HSE06 gives LiMgCuSn intermetallic (#216) (remark: without LO-TO splitting) a top optical phonon of 347 cm⁻¹.

r²SCAN predicts that Sc4Zr2Al2ON (I4/mmm) (remark: without LO-TO splitting) has a top optical phonon of 557 cm⁻¹.

r²SCAN predicts that infinite-layer LaNiO2 (remark: doubtful; without LO-TO splitting) has a top optical phonon of 546 cm⁻¹.

PBEsol gives MgPbZnSe3 (P3m1) (remark: without LO-TO splitting) a top optical phonon of 282 cm⁻¹.

PET-OMat-S (machine-learned potential) predicts that the lanthanum zinc silicide LaZn3Si (#107) (remark: without LO-TO splitting) has a top optical phonon of 303 cm⁻¹.

WC predicts that delafossite CuLaO2 (#166) (uniaxially strained by +3% along [11-20], zero transverse strain) (remark: without LO-TO splitting) has a top optical phonon of 623 cm⁻¹. Experiment gives unstrained CuLaO2 (3-layer polytype, R-3m) a highest zone-centre phonon of 652 cm⁻¹ (powder, Raman).

PET-OMat-S+D3(BJ) (machine-learned potential) predicts that PS2 (#5) (remark: without LO-TO splitting) has a top optical phonon of 497 cm⁻¹.

PBEsol predicts that the scandium tungsten boride ScW2B6 (#191) (remark: without LO-TO splitting) has a top optical phonon of 865 cm⁻¹.